[MACE-MPA-0 (machine-learned potential)] Ca2AlNbO6 (I4/m): volume = 11.5 Å^3/atom
[PBEsol] Cs2SiCl4Br2 (I4/mmm): compression modulus = 11 GPa
[r2SCAN] Ca2Ga4Se7S (Pm): me* = 0.39 m0
[HSE06+D3(BJ)] C6N6O3 (P6_3/m): calculated Eg = 3.79 eV
[PET-OMAD-S (machine-learned potential)] Sc2ZnAl (P4/mmm): volume = 18.4 Å^3/atom
[LDA] RbSrCO3F (P-6m2): volume = 15.5 Å^3/atom; vs expt.: volume = 16.65 Å³/atom (293 K, diffraction)
[r2SCAN] ZrNi2P2 (I4/mmm), -0.5% biaxial strain in the (100) plane (remark: without LO-TO splitting): maximum zone-center phonon frequency (no LO-TO splitting) = 458 1/cm
[optB88-vdW] IrLa2Te (R-3m): wavenumber of the lowest-lying optical phonon at the Brillouin zone centre (negative if imaginary) = 70.71 1/cm
[PBEsol] Hf3TiC4 (Pm-3m): resistivity ρ at 300 K = 16.9 micro-ohm cm
[MGGAC] ordered In0.2Ga0.8P0.6As0.4 (R3m): orientationally averaged effective hole mass (harmonic average) = 0.279 m0
[PET-OMAD-S (machine-learned potential)] CaMg2H6 (P4/mmm) (remark: without LO-TO splitting): maximum zone-center phonon frequency (no LO-TO splitting) = 1742 1/cm
[PBEsol] SnMg2Cs2Te4 (C2/m): orientationally averaged effective hole mass (harmonic average) = 0.789 m0, shear modulus (VRH average) = 12.12 GPa, Young's modulus (Voigt–Reuss–Hill average) = 30.46 GPa, ν_VRH = 0.256, longitudinal sound velocity vl (polycrystalline) = 2.797 km/s
[LDA] manganous oxide (P6_3mc), using the CdO cell parameters: maximum local spin moment = 4.443 μB; vs expt.: unstrained MnO (phase not stated): ordered moment = 4.58 μB (for Mn, type-II antiferromagnetic phase)
[r2SCAN] TiBaAs2O8 (P-3m1): wavenumber of the lowest-lying optical phonon at the Brillouin zone centre (negative if imaginary) = -100.1 1/cm
[r2SCAN] B2NP (I-42d), under an applied pressure of 6 GPa: wavenumber of the lowest-lying optical phonon at the Brillouin zone centre (negative if imaginary) = 414.8 1/cm, isotropic average of the lattice thermal conductivity tensor at room temperature = 224.7 W/m·K, lattice thermal conductivity perpendicular to the c axis at room temperature = 232.6 W/m·K, c-axis phonon thermal conductivity κph at room temperature = 209.0 W/m·K, directionally averaged lattice thermal conductivity at room temperature without isotope scattering = 243.6 W/m·K
[MACE-MPA-0 (machine-learned potential)] InAgIrMg (F-43m) (remark: without LO-TO splitting): maximum zone-center phonon frequency (no LO-TO splitting) = 227 1/cm
[SCAN+rVV10] chromium tetraboride (Pnnm): density of states within about 0.4 eV of the Fermi energy = 0.106 states/eV per atom
[HSE06] ordered KSe0.5S0.5 (P6_3mc), under biaxial strain of +1.5% in the (0001) plane: calculated Eg = 2.19 eV
[MS0] NiCaSi3 (I4mm): density of states within about 0.2 eV of the Fermi energy = 0.284 states/eV per atom
[r2SCAN] Nb5Cr (Cmmm), at 20 GPa: volume = 15.4 Å^3/atom
[PET-OMAD-S (machine-learned potential)] CdLiP (P6_3mc): C44 = 25.50 GPa, ν_VRH = 0.277, longitudinal sound velocity vl (polycrystalline) = 4.595 km/s, transverse elastic wave velocity in the polycrystal = 2.553 km/s, Debye temperature ΘD from the average sound velocity = 321.3 K
[HSE06] anti-Ruddlesden–Popper Ca4As2O: calculated minimum direct energy gap = 2.256 eV
[PBEsol+DMFT] PtSnTiS6 (P3m1): largest local d moment surviving at long times in the paramagnet = 0.050 μB, maximum instantaneous local moment of a d shell = 1.426 μB
[r2SCAN] AgCaSr2 (P4mm): D_calc = 3.440 g/cm^3, average distance from each atom to its closest neighbor = 3.447 angstrom, lattice parameter a = 3.928 angstrom, lattice parameter c = 10.11 angstrom, avg. NN distance at the Ag site (8 neighbors) = 3.317 angstrom